C4H2KN5O6 (P21/c): theory against experiment

Volume. Calculations give 11.16 Å³/atom with r²SCAN+rVV10. Experiment gives 11.54 Å³/atom (110 K, diffraction).